Simulation summary

| compound | space group | theory | lattice constant a [Å] | lattice constant b [Å] | lattice constant c [Å] | measured |
|---|---|---|---|---|---|---|
| orthorhombic CrOCl (chromium(III) oxide chloride) | Pmmn, no. 59 | rVV10 | 3.202 | 3.894 | 7.671 | a = 3.179 Å (on the paper's own axes) |
| CsB3O5 | P212121 | BEEF-vdW | 6.174 | 8.609 | 9.848 | a = 6.213, b = 8.521, c = 9.17 Å (diffraction, on the paper's own axes) |